Calculated properties

Compound & Symmetry & Case & lab value & Theory & Remark & Result \\
\hline
Ba3Bi2O8 & No. 166 & - & - & r²SCAN & - & magnetic moment per atom 0.00 μ_B/atom \\
FeSbO4 & No. 13 & - & - & HSE & - & E_form -1.51 eV/atom \\
YSc(BO3)2 & No. 148 & - & - & r²SCAN & - & cell volume per atom 10.9 Å^3/atom \\
Ca7BeV4O12 & No. 156 & - & - & HSE & the magnetic order is undecided & magnetic moment per atom 0.00 μ_B/atom \\
Sm3Ru2Ge4 & No. 12 & (1 0 0) surface plane & - & r²SCAN & - & surface formation energy 1.24 J/m^2 \\
IrSb2 & No. 205 & - & - & r2SCAN+rVV10 & - & cell volume per atom 22.1 Å^3/atom \\
Nd3CuSiS7 & No. 173 & (10-12) surface plane & - & r²SCAN & - & surface formation energy 0.78 J/m^2 \\
Li6MgTe4 & No. 166 & - & - & r2SCAN+rVV10 & - & average electron effective mass 0.61 m_0 \\
SrRuO3(O2) & No. 2 & - & - & r²SCAN & - & rigidity modulus 19 GPa; Young modulus 51 GPa \\
milotaite (PdSbSe) & - & - & - & RPBE & on (100) & areal double-layer capacitance Cdl from DFT-RPBE 14.4 μF/cm²; PZC (RPBE) -0.10 V \\
Ti5Si5Se4S & P4/n & - & - & r²SCAN & - & density ρ 4.95 g/cm³; decomposition energy (negative if stable) 24 meV atom⁻¹; cohesive energy 4.95 eV/atom; DOS at EF 0.11 per eV per atom \\
InAl(PO4)2 & No. 12 & - & - & r²SCAN & - & r2SCAN electronic dielectric constant 2.95 \\
WMoOsB & No. 36 & - & - & r²SCAN & - & E_form -0.19 eV/atom \\
TmAl2Ge2 & No. 129 & (1 0 2) surface plane & - & r²SCAN & perhaps lowered by a distortion & surface formation energy 0.52 J/m^2 \\
La12ZrPd12Sn11 & Amm2 & - & - & r²SCAN & - & rigidity modulus 37 GPa; Young modulus 97 GPa \\
HgCd2S3 & No. 9 & - & - & r2SCAN+rVV10 & - & cell volume per atom 25.2 Å^3/atom \\
KTi6N8 & P21/m & (001) surface & - & GGA-PBEsol & - & surface formation energy 0.44 J/m^2 \\
SmAgTiO4 & P-421m & - & - & r²SCAN & - & density ρ 6.83 g/cm³; decomposition energy (negative if stable) 73 meV atom⁻¹ \\
ZnAl & P4/nmm & (102) surface & - & the study of adsorption in HSE06+D4 (starting from r2SCAN's structures) & - & Cl adsorption energy (HSE06+D4) -1.28 eV \\
Co2Pt2N & I4/mmm & (112) surface & - & r²SCAN & - & surface formation energy 1.65 J/m^2 \\
CuBeGaSe3 & No. 4 & - & - & r2SCAN+rVV10 & - & magnetic moment per atom 0.00 μ_B/atom \\
Y3ScSb4 & No. 221 & interstitial H (H_i) & - & r2SCAN+rVV10 & - & binding energy of a single interstitial H atom -0.98 eV; volume occupied by a single inserted H atom 0.8 Å³; net spin moment change of the simulation cell after inserting one hydrogen atom 0.00 Bohr magnetons \\
BiSc2SbO8 & Cm & - & - & r2SCAN+rVV10 & - & density ρ 6.17 g/cm³; decomposition energy (negative if stable) 43 meV atom⁻¹; cohesive energy 5.44 eV/atom \\
Sr3Pr4O9 & No. 12 & - & - & HSE & 4f levels left out & calculated band-gap energy 4.09 eV \\
Zr8Ge2C7 & P-3m1 & - & - & r²SCAN & - & cell volume per atom 14.1 Å^3/atom \\
SnHPO3 & Cmce & - & - & an optimally tuned hybrid with spin-orbit coupling & - & calculated band-gap energy 5.80 eV \\
chalcopyrite ZnGeP2 & No. 122 & - & band gap 2.0 eV (single crystal, absorption edge and electroreflectance) & evGW0 & - & calculated band-gap energy 2.13 eV \\
La8Rh7 & P-3m1 & - & - & r²SCAN & - & density ρ 7.67 g/cm³; decomposition energy (negative if stable) 3 meV atom⁻¹; cohesive energy 5.41 eV/atom; DOS at EF 0.42 per eV per atom \\
Ta4NiSi & No. 124 & - & - & r²SCAN & - & magnetic moment per atom 0.00 μ_B/atom \\
ScCu2Ga & P4/mmm & - & ScCu2Ga (Fm-3m): volume 14.59 Å³/atom (diffraction) & r²SCAN & - & cell volume per atom 15.1 Å^3/atom \\
RbSr2Mo2O8(OH)·H2O & No. 8 & - & - & r²SCAN & - & STH binding energy 1.32 eV; ε_STH − ε_VBM 2.74 eV; STH level depth on oxygen 2.74 eV \\
Li4ZnTeO6 & No. 43 & - & - & HSE & - & calculated band-gap energy 4.95 eV \\